Simulation summary

## NbSTe (P-6m2)
LDA results
density of states within about 0.2 eV of the Fermi level: 1.129 states/eV per atom

## Cu1 Re3 Zn4 (Im-3m, cubic)
PBEsol results
volume: 13.3 Å³/atom

## CdPTe3 (R-3)
rev-vdW-DF2 results
lattice constant a: 7.090 Å
lattice constant c: 20.73 Å
density: 5.811 g/cm³
mean distance to the nearest neighbour: 2.546 Å
shortest distance from Te to its first shell of neighbours: 2.483 Å
longest distance from Te to its first shell of neighbours: 2.483 Å

## ordered AlIn0.5Ga0.5O3 (P-6m2, hexagonal)
PBE results
remark: without LO-TO splitting
top optical phonon: 837 cm-1

## Nb1 O8 Ti1 V2 (Pmmm, orthorhombic)
PBEsol results
longest distance from V to its first shell of neighbours: 1.982 Å

## bismuth oxide (Fd-3m, cubic)
r2SCAN+D4 results
calculated band gap: 2.84 eV
experimental value: Bi2O3 (P21/c): band gap = 2.8 eV (approximate)

## Au1 Ga1 Sc1 (P63mc, hexagonal), (0001) in-plane biaxial strain of +1.6%
PBE results
density of states within about 0.2 eV of the Fermi level: 0.700 states/eV per atom
energy relative to the unstrained cell: 5.748 meV/atom
mean in-plane stress, positive in tension: 3.048 GPa

## lithium orthotantalate (Pmn21, orthorhombic), uniaxially strained by -0.5% along [001]
r2SCAN results
longest distance from Li to its first shell of neighbours: 2.057 Å

## Te8 V1 W1 Zr2, nanosheet
PBEsol results
remark: not the ground state
calculated band gap: 0.00 eV

## Fe1 Nb1 O6 Pb2 (P4/mmm, tetragonal)
LDA results
density of states within about 0.2 eV of the Fermi level: 0.329 states/eV per atom
spin polarisation near the Fermi level: -55.76 %
largest spin moment on one atom: 2.398 μB
experimental value: PbFe0.5Nb0.5O3 (alloy, rhombohedral perovskite, R3): ordered moment = 0.8 μB (polycrystal, for Fe, 77 K, neutron diffraction)

## Ba3 Hf1 O9 Pb2 (Amm2, orthorhombic)
PBE results
remark: doubtful: it includes the strain energy of another functional's geometry
energy of formation: -2.25 eV/atom

## Pd (Fm-3m)
r2SCAN results
volume: 15.0 Å³/atom
experimental value: volume = 14.75 Å³/atom (diffraction)

## Ge2BiSb3Te8, sheet, +2.25% biaxial strain in its plane
r2SCAN results
remark: doubtful
electron affinity: 4.50 eV

## WMoO4, sheet
PBE results
hole mass (harmonic mean over directions): 0.770 m_e

## wurtzite GaN (P63mc), +2% biaxial strain in the (0001) plane
GFN1-xTB (tight binding) results
volume: 13.4 Å³/atom
experimental value: unstrained GaN (P63mc): volume = 11.52 Å³/atom (diffraction)

## rock-salt chromium nitride
r2SCAN results
remark: not the ground state
net moment: 1.46 μB/atom